Calculated properties

Q: What does GGA-PBEsol give for tetragonal NaTaO3 [P4/mbm]?
A: The ΔHf is -2.7 eV atom⁻¹.
As measured, NaTaO3 (orthorhombic perovskite, Pnma) has a formation enthalpy of -1378 kJ/mol (powder, 298 K, oxide melt solution calorimetry with thermochemical cycle).

Task: estimate the PW91 result for CoRuAl2 [P4/mmm].
Answer: N(E) within ~0.2 eV of EF 0.557 states/eV per atom and Fermi velocity averaged over the Fermi surface 3.892 10⁵ m/s

Q: What does PET-MAD-S 1.6 (machine-learned potential) give for Mo2Si3C5 [Imm2]?
A: The B0 is 197 GPa.

Task: estimate the MACE-MPA-0 (machine-learned potential) result for the neutral V_{Ba} defect in Ba2ScTaO6 [P4/mmm] (30-atom supercell, referenced to the pure elements).
Answer: defect formation enthalpy ΔHf 7.4 eV

Q: What does r2SCAN meta-GGA give for AlIn3Ga2P2Sb4 [C2] (remark: doubtful: the gap is so narrow that the bands may be inverted)?
A: The effective mass of electrons is 0.04 m₀.

Q: What does DFT-LDA give for the (11-20) surface of GaAlNAs [R3m] (5.3 Å film)?
A: The IP is 5.1 eV.

Task: estimate the BLYP result for fcc copper(001) (t_film = 8.9 Å) (remark: doubtful: it includes the strain energy of another functional's geometry).
Answer: surface energy γ 0.9 J m-2
When Cu (Fm-3m) is measured, the mean surface energy is 1.65 J/m².

Q: What does vdW-DF-cx give for PtPdSi2(010) [P21/m] (t_film = 7.1 Å)?
A: The E_vac − EF is 4.8 eV.

Task: estimate the GGA-PBE result for LiMgVO4 [Cmcm].
Answer: mean atomic volume 11 A^3/atom
Experimentally, LiMgVO4 (Cmcm) has a volume of 10.80 Å³/atom (293 K, diffraction).

Q: What does GGA-PBE give for BaSrF2Cl2(110) [Imma] (t_film = 8.6 Å)?
A: The surface energy γ is 0.4 J m-2.

Q: What does GGA-PBEsol give for NiPt(10-10) [R-3m] (t_film = 5.4 Å)?
A: The E_vac − EF is 5.2 eV.

Task: estimate the PBE0@PBE result for rock-salt silver monochloride(001) (t_film = 11.1 Å).
Answer: theoretical VBM–CBM gap 3.4 eV
Measurements on bulk AgCl (rock-salt, Fm-3m) find a band gap of 3.2 eV (300 K, indirect).

Q: What does GGA-PBEsol give for TiNbO4(100) [Cmmm] (t_film = 6.6 Å)?
A: The surface energy γ is 0.6 J m-2.

Q: What does revTPSS give for LiIn2Ag [P4/mmm]?
A: The N(E) within ~0.4 eV of EF is 0.335 states/eV per atom.

Q: What does PBE+D4 give for the neutral H_{i} defect in zinc-blende indium monophosphide [F-43m] (32-atom supercell) (remark: doubtful)?
A: The total magnetization of the cell is 0.164 μ_B and the largest local spin magnetic moment μ_spin is 0.029 μ_B.

Task: estimate the PBE+D4 result for the (010) surface of sinoite (disilicon dinitride oxide) (t_film = 5.5 Å).
Answer: theoretical direct band gap 2.784 eV

Q: What does DFT-LDA give for ScInN2(11-20) [R-3m] (t_film = 4.9 Å) (remark: doubtful: it includes the strain energy of another functional's geometry)?
A: The surface energy γ is 2.6 J m-2.

Task: estimate the GGA-PBE result for InTaO4 (indium orthotantalate) [Cmcm].
Answer: crystallographic density Dx 6.433 g/cm³, mean NN distance 1.906 Å, lattice parameter along the a axis 6.064 Å, unit-cell parameter b 9.018 Å, lattice parameter c 6.793 Å and average distance from Ta to its 4 nearest neighbors 1.872 Å

Q: What does GGA-PBE give for the neutral V_{Ag} defect in AgCuAl2O4 [P-6m2] (32-atom supercell)?
A: The theoretical E_gap (HOMO-LUMO) is 0.000 eV.

Task: estimate the GGA-PBEsol result for omega-phase titanium(10-10) (t_film = 14.5 Å) (remark: doubtful: it includes the strain energy of another functional's geometry).
Answer: surface energy γ 2.6 J m-2
As measured, Ti (phase not stated) has a mean surface energy of 1.7 J/m² (high temperature, printed temperature unit doubtful).

Q: What does GGA-PBEsol give for the (11-20) surface of YSi2 (yttrium disilicide) [P6/mmm] (t_film = 8.1 Å)?
A: The surface energy γ is 0.8 J m-2.

Task: estimate the GGA-PBEsol result for Zr4CN3(010) [C2/m] (t_film = 6.5 Å).
Answer: N(E) within ~0.2 eV of EF 0.468 states/eV per atom

Q: What does GFN1-xTB (tight binding) give for Si2CGe [P-4m2]?
A: The N(E) within ~0.4 eV of EF is 0.057 states/eV per atom.

Task: estimate the vdW-DF-cx result for WMoIrCo2Cu3 [Pm].
Answer: N(E) within ~0.4 eV of EF 0.880 states/eV per atom